r²SCAN run on carbon (C) in Fd-3m, #227 finished: atomic volume = 5.6 Å^3/atom [experiment: volume = 5.67 Å³/atom (diffraction)]
r2SCAN+rVV10 run on BeLi2S4Si in I-4, #82 finished: atomic volume = 17.6 Å^3/atom
GGA-PBEsol run on LuCo3Be2 in P6/mmm finished: atomic volume = 11.5 Å^3/atom
HSE06 run on BaLiP in P6_3/mmc, #194 finished: atomic volume = 25.4 Å^3/atom